TaKO3 [Pm-3m], -2% biaxial strain in the (001) plane | GW (G0W0@PBE) | calculated electronic band gap 3.47 eV [experiment: unstrained TaKO3 (perovskite, Pm-3m): band gap 3.5 eV]
wurtzite BN, -3.6% biaxial strain in the (10-10) plane, other dimensions held | DFT-PBE | calculated electronic band gap 5.00 eV [experiment: unstrained BN (phase not stated): band gap 6.4 eV (300 K, indirect)]
SrSi [Cmcm] | DFT (r2SCAN) | calculated electronic band gap 0.00 eV
MgNaAs [P4/nmm], -1% biaxial strain in the (001) plane | HSE06@PBE | calculated electronic band gap 1.77 eV
TiSi2C3 [P3m1], -0.75% biaxial strain in the (0001) plane | hybrid DFT (HSE06) | calculated electronic band gap 2.01 eV
AlAgS2 [P3m1], +1.5% uniaxial strain along [0001] | DFT (LDA) | calculated electronic band gap 1.55 eV [experiment: unstrained AlAgS2 (chalcopyrite, I-42d): band gap 3.13 eV]
AlBP2 [P3m1], +0.5% biaxial strain in the (11-20) plane | DFT-PBEsol | calculated electronic band gap 0.24 eV
rock salt SrS | GW (G0W0@PBE) | calculated electronic band gap 3.89 eV [experiment: band gap 4.32 eV (an indirect gap, at an unstated temperature)]
GaBNP [P3m1], +3% biaxial strain in the (0001) plane | DFT (r2SCAN) | calculated electronic band gap 0.58 eV
CaP6 [Pm-3m] | hybrid DFT (HSE06) | calculated electronic band gap 0.00 eV
theta-TaN [P-6m2] | RPBE+SOC | calculated electronic band gap 0.00 eV [experiment: TaN (ε, hexagonal, P-62m): band gap 0 eV (a metal, no gap)]
NaCs2SbCl6 double perovskite | optB88-vdW | calculated electronic band gap 3.06 eV